Within r2SCAN meta-GGA, RbF (P63/mmc) is found to have a volume per atom of 27.3 Å3/atom. When RbF (Fm-3m) is measured, the volume is 22.43 Å³/atom (diffraction).
Within r2SCAN+rVV10, Ta8InTe (P4/nmm) is found to have a volume per atom of 19.9 Å3/atom.
Within r2SCAN meta-GGA, HfNiSb (P63mc) is found to have a volume per atom of 18.5 Å3/atom.
Sr2NiTaO6 (I4/m, No. 87) was studied in r2SCAN meta-GGA, where its volume per atom equals 12.0 Å3/atom.
Zr6VBr11 (P-1) was studied in r2SCAN+rVV10, where its volume per atom equals 28.9 Å3/atom.
Cs12Ag5BiCuV5Te24 (F222, No. 22) was studied in r2SCAN+rVV10, where its volume per atom equals 38.6 Å3/atom.
CdZn3Se4 (I-42m) was studied in r2SCAN+rVV10, where its volume per atom equals 23.8 Å3/atom.
Within r2SCAN meta-GGA, Cu2SiS3 (Cmc21, No. 36) is found to have a volume per atom of 17.4 Å3/atom.
LuAl(BO3)2 (R-3) was studied in r2SCAN meta-GGA, where its volume per atom equals 9.5 Å3/atom.
Rb2Ca7 (P-3m1, No. 164) was studied in r2SCAN+rVV10, where its volume per atom equals 48.9 Å3/atom.
Within r2SCAN meta-GGA, BaGe (Cmcm, No. 63) is found to have a volume per atom of 33.1 Å3/atom. In experiments on it, the volume is 32.45 Å³/atom (diffraction).
Within r2SCAN meta-GGA, ZrSiSe (I4/mmm, No. 139) is found to have a volume per atom of 20.1 Å3/atom. Experimentally, ZrSiSe (P4/nmm) has a volume of 18.30 Å³/atom (diffraction).